Computed values

Task: estimate the PBE result for monoclinic ScGaAl2N4 in Cm, monoclinic ((010) in-plane biaxial strain of +2.4%, no out-of-plane cell relaxation) (remark: without LO-TO splitting).
Answer: ω_max(Γ) 661 cm-1

Task: estimate the PBE result for monoclinic TiYTa2O8 in C2, monoclinic (remark: without LO-TO splitting).
Answer: ω_max(Γ) 776 cm-1

Task: estimate the PET-OMAD-S (machine-learned potential) result for YSc3GaN5 in Cm (remark: without LO-TO splitting).
Answer: ω_max(Γ) 623 cm-1

Task: estimate the r2SCAN+D3(BJ) result for trigonal CdAl2SnO6 in P-3m1, trigonal (+1.5% biaxial strain parallel to (0001)) (remark: without LO-TO splitting).
Answer: ω_max(Γ) 905 cm-1

Task: estimate the MACE-MPA-0 (machine-learned potential) result for tetragonal TlInBi2 in P4/mmm, tetragonal (remark: without LO-TO splitting).
Answer: ω_max(Γ) 77 cm-1

Task: estimate the PBE result for cubic ZrO2 in Fm-3m, cubic (remark: without LO-TO splitting).
Answer: ω_max(Γ) 548 cm-1
As measured, ZrO2 (monoclinic, P21/c) has a highest zone-centre phonon of 753 cm⁻¹ (powder, Raman spectroscopy).

Q: What does PBEsol give for orthorhombic GaAlAsSb in Pmm2, orthorhombic (remark: without LO-TO splitting)?
A: The ω_max(Γ) is 343 cm-1.

Q: What does PET-OMat-S (machine-learned potential) give for trigonal CoPO4 in P3_121, trigonal (remark: without LO-TO splitting)?
A: The ω_max(Γ) is 1068 cm-1.

Task: estimate the r2SCAN result for Ag2SO4 in Fddd (on the lattice of Na2SO4) (remark: without LO-TO splitting).
Answer: ω_max(Γ) 1111 cm-1

Task: estimate the PBE+D3 result for LuF3 in P-3m1 (-3.6% uniaxial strain along [0001]) (remark: doubtful; without LO-TO splitting).
Answer: ω_max(Γ) 547 cm-1
When unstrained LuF3 (Pnma) is measured, the highest zone-centre phonon is 528 cm⁻¹ (295 K, polarized Raman).

Task: estimate the PET-OMAD-S (machine-learned potential) result for trigonal GaAlNAs in P3m1, trigonal (remark: without LO-TO splitting).
Answer: ω_max(Γ) 650 cm-1

Task: estimate the PET-MAD-S 1.6 (machine-learned potential) result for Hf4AlN3 in P63/mmc (remark: without LO-TO splitting).
Answer: ω_max(Γ) 543 cm-1

Task: estimate the PBEsol result for Al2NP in P3m1 (+2.4% biaxial strain in the (10-10) plane) (remark: without LO-TO splitting).
Answer: ω_max(Γ) 612 cm-1

Task: estimate the PBEsol result for hcp Ag in P6_3/mmc, hexagonal (remark: without LO-TO splitting).
Answer: ω_max(Γ) 174 cm-1

Q: What does r2SCAN+D3(BJ) give for hexagonal MoSeTe in P-6m2, hexagonal (-4.5% biaxial strain parallel to (0001)) (remark: without LO-TO splitting)?
A: The ω_max(Γ) is 358 cm-1.

Q: What does rigid-ion Morse (force field) give for orthorhombic BaSrZr2O6 in Amm2, orthorhombic (remark: doubtful; without LO-TO splitting)?
A: The ω_max(Γ) is 871 cm-1.

Q: What does LDA give for a two-dimensional (2D) nanosheet of CdI2 (remark: without LO-TO splitting)?
A: The ω_max(Γ) is 154 cm-1.

Q: What does PBEsol give for cubic BSb in F-43m, cubic (remark: without LO-TO splitting)?
A: The ω_max(Γ) is 599 cm-1.

Q: What does EAM (force field) give for rhombohedral W3Ta4 in R3m, rhombohedral (remark: doubtful: it relaxed to a cell whose proportions differ from the given one's by over 8%; without LO-TO splitting)?
A: The ω_max(Γ) is 154 cm-1.

Q: What does PET-OMat-S (machine-learned potential) give for NaCl-type SnP (remark: without LO-TO splitting)?
A: The ω_max(Γ) is 96 cm-1.

Q: What does r2SCAN+SOC give for C15 Be2Ta (external pressure of 12 GPa) (remark: without LO-TO splitting)?
A: The ω_max(Γ) is 710 cm-1.

Task: estimate the PET-MAD-S 1.6 (machine-learned potential) result for orthorhombic HfTiNb2N4 in Pmm2, orthorhombic (remark: without LO-TO splitting).
Answer: ω_max(Γ) 674 cm-1

Q: What does PBEsol give for GaBP2 in P3m1 (remark: without LO-TO splitting)?
A: The ω_max(Γ) is 707 cm-1.

Task: estimate the PET-OMat-S (machine-learned potential) result for monoclinic TaNb3VN5 in Cm, monoclinic (remark: without LO-TO splitting).
Answer: ω_max(Γ) 658 cm-1

Task: estimate the LDA result for AlIn in P4/mmm (+4.5% uniaxial strain along [001]) (remark: without LO-TO splitting).
Answer: ω_max(Γ) 205 cm-1

Q: What does PBE give for tetragonal Sn2SSe in P4/mmm, tetragonal (remark: without LO-TO splitting)?
A: The ω_max(Γ) is 92 cm-1.

Q: What does PBE give for LiGaAsCl in I212121 (remark: without LO-TO splitting)?
A: The ω_max(Γ) is 315 cm-1.

Task: estimate the PET-OMat-S (machine-learned potential) result for orthorhombic InGaSb2 in C222, orthorhombic (remark: without LO-TO splitting).
Answer: ω_max(Γ) 149 cm-1

Task: estimate the PBE result for alpha-GeTe in R3m (+1.2% uniaxial strain along [0001]) (remark: without LO-TO splitting).
Answer: ω_max(Γ) 144 cm-1
Measurements on unstrained GeTe (R3m) find a highest zone-centre phonon of 123 cm⁻¹ (Raman).

Task: estimate the SevenNet-l3i5 (machine-learned potential) result for HfTi2SiO8 in Pmmm (remark: without LO-TO splitting).
Answer: ω_max(Γ) 863 cm-1

Q: What does PBE+D3 give for cubic Si3C5 in P-43m, cubic (remark: without LO-TO splitting)?
A: The ω_max(Γ) is 898 cm-1.

Task: estimate the PBE result for CsLuS2 in R-3m (remark: without LO-TO splitting).
Answer: ω_max(Γ) 270 cm-1